Computed values

Q: What does LDA give for cubic Bi₂SnHg in #225?
A: The calculated band gap E_g is 0.00 eV.

Q: What does PBEsol give for a (010)-oriented film of VTiO₄ (about 8 Å thick ({100} on the underlying tetragonal axes), with S for the outermost O)?
A: The calculated band gap E_g is 0.00 eV.

Task: estimate the HSE06 result for the (100) surface of tetragonal CoScBN in #129 (8.2 Å film).
Answer: calculated band gap E_g 0.00 eV

Task: estimate the WC result for a (101)-oriented film of CdO (about 10 Å thick, with Hg for the outermost Cd).
Answer: calculated band gap E_g 0.91 eV

Q: What does LDA give for a (0001)-oriented film of Zn₂IrGe (about 8 Å thick (on the ordered crystal's own axes), with Hg for the outermost Zn)?
A: The calculated band gap E_g is 0.00 eV.

Q: What does r²SCAN+SOC give for the (100) surface of CrB-type GaSc (4.0 Å film)?
A: The calculated band gap E_g is 0.00 eV.

Task: estimate the HSE06+D3(BJ) result for a two-dimensional crystal of monoclinic Ni₂TaTe₃ in #11 (1 layer).
Answer: calculated band gap E_g 0.00 eV

Task: estimate the r²SCAN-L result for NbVB2 in Pm.
Answer: calculated band gap E_g 0.00 eV

Q: What does HSE06+D3(BJ) give for hexagonal NbS₂ in #187?
A: The calculated band gap E_g is 0.00 eV.
Measurements on NbS2 (P63/mmc) find a band gap of 0 eV (a metal, no gap).

Q: What does HSEsol give for a (110)-oriented film of AlRhRuNb (about 8 Å thick)?
A: The calculated band gap E_g is 0.00 eV.

Q: What does TASK give for a two-dimensional crystal of rhombohedral WS₂ (2 layers)?
A: The calculated band gap E_g is 1.58 eV.
As measured, WS2 (R3m) has an optical gap of 2.02 eV (film, 1 layer, photoluminescence band centre).

Task: estimate the TM result for the (110) surface of cubic BiNa₂Cs in #225 (5.7 Å film) (remark: doubtful: the gap is so narrow that the bands may be crossed or inverted).
Answer: calculated band gap E_g 0.14 eV

Task: estimate the HSE06 result for the (100) surface of monoclinic InPd₂Sb in #14 (7.9 Å film).
Answer: calculated band gap E_g 0.00 eV

Task: estimate the HSE12+SOC result for the (10-10) surface of CaCuBi in P63mc (4.0 Å film).
Answer: calculated band gap E_g 0.96 eV

Task: estimate the evGW0@PBEsol result for rutile TiO2 in P42/mnm.
Answer: calculated band gap E_g 3.97 eV
In the lab, TiO2 (P42/mnm) shows a band gap of 3.03 eV (rutile).

Task: estimate the BEEF-vdW result for orthorhombic Ga₂In₃AsSb₄ in #44.
Answer: calculated band gap E_g 0.00 eV

Task: estimate the rev-vdW-DF2 result for a sheet of TaPdTe5 in Cmcm (1 layer).
Answer: calculated band gap E_g 0.00 eV
In the lab, bulk TaPdTe5 (layered orthorhombic, Cmcm) shows a band gap of 0 eV (metallic, no gap).

Q: What does HSE06 give for a two-dimensional crystal of rhombohedral InSbGeTe₄ in #160 (1 layer)?
A: The calculated band gap E_g is 0.75 eV.

Q: What does LDA give for the (11-20) surface of Mg4Pd3Au in R-3m (11.2 Å film)?
A: The calculated band gap E_g is 0.00 eV.

Task: estimate the HSE03 result for the (100) surface of tetragonal Al₄Nb₂La in #139 (10.5 Å film).
Answer: calculated band gap E_g 0.00 eV

Q: What does HSE06 give for YLuSi2 in Pm?
A: The calculated band gap E_g is 0.00 eV.

Q: What does N12-SX give for the (110) surface of cubic IrYCa in #216 (7.1 Å film) (remark: doubtful: the gap is so narrow that the bands may be crossed or inverted)?
A: The calculated band gap E_g is 0.04 eV.

Q: What does PBEsol give for the (100) surface of monoclinic VTa₃Hf₂C₆ in #12 (14.1 Å film)?
A: The calculated band gap E_g is 0.00 eV.

Q: What does HSE06 give for a (110)-oriented film of YMg₅Ba₄ (about 12 Å thick (on the ordered crystal's own axes), with Ca for the outermost Ba)?
A: The calculated band gap E_g is 0.00 eV.